ZrNbS$_{3}$Te [P3m1]
functional: r2SCAN+D3(BJ)
stiffness matrix element C33: 44.31 GPa
stiffness matrix element C44: 12.53 GPa
polycrystalline Poisson's ratio ν (Hill average): 0.218

CoTiSb [P4/nmm]
functional: DFT-PBEsol
stiffness matrix element C33: 280.2 GPa
stiffness matrix element C44: 42.91 GPa
polycrystalline Poisson's ratio ν (Hill average): 0.322
isotropic aggregate V$_{P}$: 5.294 km/s
S-wave velocity of the polycrystalline material: 2.714 km/s
Debye temperature from elastic constants: 360.2 K
lab value: CoTiSb (F-43m): transverse speed of sound = 3.237 km/s, Debye temperature = 416 K (polycrystal, from elastic constants, from speeds of sound); CoTiSb (half-Heusler, F-43m): longitudinal speed of sound = 5.691 km/s (ceramic)

Sn$_{2}$LiNaCl$_{6}$ [R3]
functional: HISS+SOC
stiffness matrix element C33: 12.25 GPa
stiffness matrix element C44: 4.39 GPa
polycrystalline Poisson's ratio ν (Hill average): 0.294
isotropic aggregate V$_{P}$: 2.364 km/s
S-wave velocity of the polycrystalline material: 1.277 km/s
Debye temperature from elastic constants: 138.6 K

V$_{4}$CP$_{2}$N [P$\bar{3}$m1]
functional: DFT-PBEsol
stiffness matrix element C33: 391.0 GPa
stiffness matrix element C44: 207.0 GPa
polycrystalline Poisson's ratio ν (Hill average): 0.255
isotropic aggregate V$_{P}$: 8.799 km/s
S-wave velocity of the polycrystalline material: 5.046 km/s
Debye temperature from elastic constants: 756.8 K